Crystal, Space group, System, Theory, Result, experimental value
CaCo2SiB, I4mm, -, DFT-r2SCAN, 450 nm reflectance 37 %; 550 nm reflectance 41 %; 633 nm reflectance 43 %; 650 nm reflectance 44 %, -
Bi2ZnF11, Ibam, -, DFT-r2SCAN, imaginary dielectric function ε2 (interband only) at 3 eV 1.5; imaginary dielectric function ε2 (interband only) at 5 eV 1.4, -
La2Ni3RuSn4, P-4m2, Mössbauer hyperfine parameters of 119Sn, DFT-r2SCAN, site-averaged isomer shift δIS (CaSnO3 or SnO2 reference) 1.69 mm/s, -
Zn7Al5, C2/m, -, DFT-r2SCAN, plasma energy ħω_p 7.37 eV; rms band velocity at the Fermi level 10.4 ×10⁵ m/s; ρ0λ product 10.2 ×10⁻¹⁶ Ω m²; plasma frequency along the direction where it is lowest 6.49 eV; plasma frequency along the direction where it is highest 7.95 eV; product of resistivity and electron mean free path along the most favourable axis 9.30 ×10⁻¹⁶ Ω m², -
In2SnBi, P4/mmm, -, r2SCAN+rVV10, energy width ΔE of the hyperbolic window 0.00 eV; average interband ε₂ between 800 and 2500 nm 46, -
TiCo4Au, F-43m, -, DFT-r2SCAN, first-neighbor distance r(Co–Co) 2.36 Å; closest Co–Au contact distance 2.79 Å; closest Ti–Co contact distance 2.79 Å, -
MgRhPd2B, P4/mmm, -, DFT-r2SCAN, electronic DOS at the Fermi energy 0.045 per eV per atom, -
MgTe, R-3m, -, r2SCAN+rVV10, average volume per atom 36.6 Å^3/atom, MgTe (P63mc): volume = 33.00 Å³/atom (diffraction)
Zn2SiAs3, Imm2, -, DFT-r2SCAN, plasma energy ħω_p 3.35 eV; rms band velocity at the Fermi level 7.01 ×10⁵ m/s; ρ0λ product 32.1 ×10⁻¹⁶ Ω m²; plasma frequency along the direction where it is lowest 0.91 eV; plasma frequency along the direction where it is highest 5.59 eV; product of resistivity and electron mean free path along the most favourable axis 11.9 ×10⁻¹⁶ Ω m², -
C10H14N4O4S, Fdd2, -, r2SCAN+rVV10, compression modulus 20 GPa, -
Cu5PSe4Cl2, Amm2, -, DFT-r2SCAN, "b-axis hole mass mh,b 0.74 m₀; hole eff. mass (c direction) 2.4 m₀; hole effective mass along the a axis 6.5 m₀", -
Ca5Pt3, P63/mcm, -, DFT-r2SCAN, calculated Eg 0.00 eV, -
Tl2NiO4, Ima2, -, r2SCAN+U, "hole eff. mass (c direction) 1.2 m₀; hole effective mass along the a axis 6.6 m₀; b-axis hole mass mh,b 36 m₀", -
Au2Sn, Pnma, -, DFT-r2SCAN, energy width ΔE of the hyperbolic window 0.00 eV; average interband ε₂ between 800 and 2500 nm 61, -
KTeOF3, P42/n, -, DFT-r2SCAN, energy spacing of the two uppermost valence bands 0.00 eV, -
BaCaPdSi3, Fmmm, -, DFT-r2SCAN, n(Ba 5p) per atom summed over filled states 6.0; EF-referenced center of mass of the occupied Ba 5p partial DOS -13.10 eV; n(Pd 4d) per atom summed over filled states 9.4; EF-referenced center of mass of the occupied Pd 4d partial DOS -3.24 eV; n(Si 3p) per atom summed over filled states 3.3; EF-referenced center of mass of the occupied Si 3p partial DOS -2.61 eV, -
MnRh2Ir, P4/mmm, -, DFT-r2SCAN, 450 nm reflectance 69 %; 550 nm reflectance 70 %; 633 nm reflectance 73 %; 650 nm reflectance 73 %, -
C12H28Cd3N30O2, C2, -, r2SCAN+rVV10, compression modulus 33 GPa, -
Y3RhIr2, P4/mmm, -, DFT-r2SCAN, "absorption cross section per particle volume (C_abs/V) for a small sphere immersed in water, 400 to 700 nm 25 μm²/μm³; absorption cross section per particle volume (C_abs/V) for a small sphere immersed in water, 700 to 1350 nm 4.5 μm²/μm³", -
BaLaNi2Sb2, P-3m1, -, r2SCAN+rVV10, "absorption cross section per particle volume (C_abs/V) for a small sphere immersed in water, 400 to 700 nm 20 μm²/μm³; absorption cross section per particle volume (C_abs/V) for a small sphere immersed in water, 700 to 1350 nm 8.5 μm²/μm³", -
La4Ir2Br, R-3m, -, r2SCAN+rVV10, real part of the dielectric function at 633 nm -1.0; dielectric loss factor ε″ at 633 nm wavelength 6.9, -
Au7Zn3, C2/m, -, DFT-r2SCAN, second-order elastic constant C44 18.4 GPa; second-order elastic constant C55 10.3 GPa; second-order elastic constant C66 24.3 GPa; second-order elastic constant C15 2.3 GPa; second-order elastic constant C25 1.0 GPa; second-order elastic constant C35 -12.4 GPa, -
MgHf3Ir4, R-3m, -, DFT-r2SCAN, n(Hf 5d) per atom summed over filled states 3.0; EF-referenced center of mass of the occupied Hf 5d partial DOS -3.90 eV; n(Ir 5d) per atom summed over filled states 8.0; EF-referenced center of mass of the occupied Ir 5d partial DOS -3.62 eV, -
BiFeO3, R-3c, -, r2SCAN + spin-orbit coupling, magnetocrystalline anisotropy energy per unit volume -0.80 MJ/m³; MAE -0.30 meV per magnetic atom, -